First-principles data

According to PBE+D3(BJ), a 2D form of tetragonal stannous oxide (2 ML) has a calculated Eg of 1.00 eV. Measurements on SnO (P4/nmm) find an optical gap of 4.2 eV (nanostructure, 1 layer, electron energy-loss onset).
At the PET-OMAD-S (machine-learned potential) level, lithium niobate-type zinc metagermanate shows an average volume per atom of 9.5 Å³ per atom.
At the DFT-r2SCAN level, a Cu_Li center in LiAg₃ in P6₃/mmc (x_Cu = 16.7%) shows an a-axis lattice constant of 5.700 angstrom, a lattice constant c of 4.671 angstrom, a mean dopant-site bond length (CN = 12) of 2.834 angstrom and a relative change in volume per atom of -0.956 %.
At the DFT-r2SCAN level, Co₃NiAg₄Cu₈ in P3m1 shows a ΔEf of 0.21 eV atom⁻¹.
At the MACE-MPA-0 (machine-learned potential) level, NaLiTi₂O₄ in C2/m shows a ΔEf of -2.65 eV atom⁻¹.
According to LAK, ZrPtS2Se2 in P3m1 has a DOS within ~0.4 eV of EF of 0.066 states/eV per atom.
At the DFT-r2SCAN level, a neutral V_Ge center in magnesium orthogermanate (Mg₂GeO₄) in Fd3̄m (periodic cell with 28 atoms) (remark: doubtful: the cell, or its vacuum, may be too small for this result) shows an average outward relaxation of the first-neighbor shell around the defect of 0.303 angstrom and a maximum atomic displacement in the host lattice of 0.314 angstrom.
According to DFT-PBE, the (11-20) surface of CaV2As2 in P-3m1 (3.9 Å film) has a surface energy per unit area of 1.15 J/m^2.
According to revPBE, a neutral Al_P center in B3 aluminium phosphide (P-rich limit, 54-atom supercell) (remark: doubtful: it includes the strain energy of another functional's geometry) has a defect formation energy of 5.54 eV.
At the PET-MAD-S 1.6 (machine-learned potential) level, AlIn₂F₉ in P3̄m1 (remark: doubtful: the cell and its end members may not have kept one structure) shows an energy of mixing ΔE_mix (reference states: AlF₃ and InF₃, both in space group Pm3̄m) of 8.454 meV atom⁻¹.
According to WC, CoNiB₂ in Amm2 (remark: doubtful: it includes the strain energy of another functional's geometry) has a ΔEf of -0.35 eV atom⁻¹.
At the HSE03 level, a (101̄0)-oriented surface of wurtzite aluminium arsenide in P6₃mc (10.4 Å thick film) shows an E_vac − E_VBM of 5.69 eV. Experiment gives AlAs (F-43m) an ionisation energy of 6 eV.
At the PET-OMAD-S (machine-learned potential) level, a (010)-oriented surface of TiNbSi₂ in Cmmm (4.5 Å thick film) shows a surface energy per unit area of 1.20 J/m^2.
At the DFT-PBEsol level, AlIn₂P₂As in Cm shows an average volume per atom of 24.4 Å³ per atom.
At the DFT-PBE level, a neutral O vacancy (site 1 of 9) in LaYO3 in P1 (30-atom cell, from the pure elements) shows a defect formation energy of 6.26 eV.
At the HSE06@PBE level, a (001)-oriented surface of sodium tetrathioarsenate (Na₃AsS₄) in P4̄2₁c (7.2 Å thick film) shows an electron affinity (EA) of 3.68 eV.
At the DFT-PBEsol level, Sn₃CGe₂ in P3m1 shows an average volume per atom of 24.1 Å³ per atom.
According to DFT-PBEsol, a (112̄0)-oriented surface of TaWC in P3m1 (6.1 Å thick film) has an electron work function of 4.08 eV.
According to vdW-DF-C09, a (112̄0)-oriented surface of CdPbSSe in R3m (4.1 Å thick film) has an E_vac − E_VBM of 5.16 eV.
At the DFT-HSE06 level, Al₄Se₃S in P3m1 shows a calculated width of the largest electronic gap close to EF of 1.938 eV and a calculated occupied-unoccupied gap of 1.938 eV.
According to HSEsol, α-BFO has a calculated width of the largest electronic gap close to EF of 3.442 eV, a calculated occupied-unoccupied gap of 3.442 eV and a maximum atom-resolved spin moment of 4.118 μB. In experiments on it, the ordered moment is 4.11 μB (rhombohedrally distorted perovskite, single crystal, for Fe).
According to DFT-PBEsol, a neutral Al_Cu center in Cu₂Al₃ in P1̄ (periodic cell with 35 atoms) has a DOS within ~0.4 eV of EF of 0.307 states/eV per atom.
At the DFT-PBEsol level, a neutral V_Y center in YSc₂N₃ in P2/m (periodic cell with 24 atoms) (remark: doubtful: the moment doesn't fit the electron count, so bands are partly filled on this k-mesh) shows a net spin magnetic moment per cell of 1.492 μB and a maximum atom-resolved spin moment of 0.281 μB.
According to DFT-r2SCAN, a C_N center in B1 aluminium nitride (1/16 substitution) (remark: doubtful) has a net spin magnetic moment per cell of 0.344 μB and a maximum atom-resolved spin moment of 0.074 μB.